Computed values

* CaTbFe2Si4(111) slab in Pm, #6, without spin polarization: PBEsol surface energy γ 1.61 J/m²
* Sr4PtO6 in R-3c, #167: PBEsol average volume per atom 14.5 A^3/atom; vs expt.: volume 14.81 Å³/atom (diffraction)
* BaSi4O9 in P-6c2: r2SCAN energy gain upon hole self-trapping 0.70 eV, hole polaron level above the VBM 1.96 eV, O-site self-trapped hole (STH) level above the valence band edge 1.96 eV
* LuBiMg2O6 in P-1, #2: r2SCAN average volume per atom 12.8 A^3/atom
* ZnAl2 in P-3m1, (0001) surface, another cut: r2SCAN surface energy γ 0.90 J/m²
* Li2TiGeO5 in P4/nmm: r2SCAN average surface energy of the equilibrium crystal shape 0.83 J/m², fraction of the Wulff shape covered by the predominant {hkl} family 71 %, equilibrium morphology flatness 2.33, crystal elongation from the Wulff construction 1, Wulff crystal sphericity 0.80, formation energy at a particle size of 5 nm -2.447 eV atom⁻¹
* Zn11InTe8Se4 in P1, #1: HSE06 theoretical Eg 0.75 eV
* MgCd2ZnGe4N8 in P-4, #81: HSE06+D3 average volume per atom 12.0 A^3/atom